## ZnGaPbSb$_{3}$ (Imm2)
r2SCAN+rVV10 results
enthalpy of formation: -0.02 eV/atom

## Hf$_{24}$ZnGe$_{16}$ (P4/m), non-spin-polarized
r2SCAN results
cell volume per atom: 18.6 Å^3/atom

## Y$_{2}$AlH$_{2}$ (061) surface (Cmcm)
r2SCAN results
surface energy: 0.98 J/m²

## Mg2Al2Se5 (P-3m1)
HSE06 results
theoretical smallest valence-to-conduction band separation at the same k-point: 2.04 eV
theoretical band gap with SOC: 1.90 eV

## Cu$_{2}$CdO$_{4}$ (I4$_{1}$/a)
r2SCANh results
net magnetization: 0.00 μB/atom

## MgCu$_{2}$ Laves phase
r2SCAN results
cell volume per atom: 14.0 Å^3/atom
experiment: volume 14.42 Å³/atom (diffraction)

## NaGaTe2 (I4/mcm)
r2SCAN+rVV10 results
crystallographic density D$_{x}$: 5.10 g/cc
decomposition energy ΔE$_{d}$ (compound minus competing phases): -3 meV atom⁻¹
cohesive energy per atom: 3.00 eV/atom

## ScIn3S6 (Pm)
r2SCAN+rVV10 results
net magnetization: 0.00 μB/atom

## Fe$_{5}$Ir$_{7}$ (Cmmm), neutral Fe vacancy
r2SCAN results
ΔM$_{tot}$ per vacancy: 3.66 μ_B

## MnFe$_{7}$(AsO$_{4}$)$_{8}$ (Pm)
r2SCAN+U results
cell volume per atom: 12.4 Å^3/atom

## Re$_{2}$C (P6$_{3}$/mmc)
r2SCAN results
G: 282 GPa
Young's modulus: 693 GPa

## TeSe (P1)
HSE06 with spin-orbit coupling results
theoretical energy band gap: 0.86 eV
experiment: Se0.5Te0.5 (alloy, P3121): optical gap 0.75 eV (approximate, nominal composition, optical absorption)

## Ga2SnO4 (Ama2), (100) surface
r2SCAN results
valence band maximum below the vacuum level: 6.67 eV

## ZrW2O8 (P213)
G0W0 with spin-orbit coupling results
theoretical energy band gap: 5.98 eV
experiment: band gap 4.0 eV (powder)

## AuScS2 (R-3m)
r2SCAN results
crystallographic density D$_{x}$: 5.59 g/cc
decomposition energy ΔE$_{d}$ (compound minus competing phases): 24 meV atom⁻¹
cohesive energy per atom: 4.73 eV/atom

## CdHf$_{4}$N$_{3}$ (P6$_{3}$/mmc)
r2SCAN results
compression modulus: 189 GPa

## Al$_{8}$As$_{7}$N (F-43m)
r2SCAN+rVV10 results
compression modulus: 83 GPa

## MnGaSn (I4/mmm)
r2SCAN results
average energy of a set of vacancies: 0.95 eV

## Tl$_{5}$I$_{2}$Cl$_{3}$ (001) surface (C2/m)
band alignment in G0W0 (on r2SCAN's bands) results
remark: about 0.5 eV less on a face of like energy
G0W0 ionization potential of the most stable surface: 6.59 eV
EA (G0W0): 2.94 eV

## NiP (111) surface (Pbca), non-spin-polarized
r2SCAN results
work function: 5.12 eV

## SiSeS (P21/c), V on Si's site
the study of a defect (r2SCAN+rVV10, against HSE06's band edges) results
E$_{f}$(defect) at E$_{F}$ = (E$_{V}$ + E$_{C}$)/2 for the most favorable chemical potentials: 1.04 eV

## La$_{8}$Ir$_{24}$Al$_{15}$Sn (Cmm2)
r2SCAN results
crystallographic density D$_{x}$: 12.22 g/cc
decomposition energy ΔE$_{d}$ (compound minus competing phases): 66 meV atom⁻¹
cohesive energy per atom: 6.29 eV/atom
DOS(E$_{F}$): 0.58 per eV per atom

## BaPt$_{2}$Al$_{5}$ (103) surface (Immm)
r2SCAN results
work function: 3.67 eV

## Ba$_{16}$Hf$_{3}$Ti$_{12}$SiO$_{48}$ (I4mm)
HSEsol results
cell volume per atom: 12.7 Å^3/atom

## Sc4RhCu3 (Im-3m)
r2SCAN results
weighted surface energy of the Wulff shape: 1.46 J/m²
degree of flatness of the equilibrium particle shape: 1
crystal elongation from the Wulff construction: 1
degree of sphericity of the equilibrium crystal habit: 0.95
formation energy of a 5 nm nanoparticle: -0.265 eV/atom

## Ti5GeSi2 (I4/mcm)
r2SCAN results
G: 90 GPa
Young's modulus: 223 GPa

## SrPb$_{2}$(BO$_{3}$)$_{2}$ (P-3)
HSE06 results
theoretical smallest valence-to-conduction band separation at the same k-point: 4.51 eV
theoretical band gap with SOC: 4.30 eV

## Sr3Hf2O7 (Ccce), (010) surface
the study of adsorption in HSE06 (starting from r2SCAN's structures) results
HSE06 adsorption energy of F: 0.89 eV

## ScMg$_{2}$Cu (I4/mmm)
r2SCAN results
net magnetization: 0.00 μB/atom

## CrO$_{2}$ (Pnma)
r2SCAN results
enthalpy of formation: -2.11 eV/atom
experiment: CrO2 (P42/mnm): formation enthalpy -2.01 eV/atom (298 K)

## ReSbO$_{6}$ (R-3)
HSE06 results
theoretical energy band gap: 3.06 eV

## L10 PdCd (211) surface
r2SCAN results
work function: 4.19 eV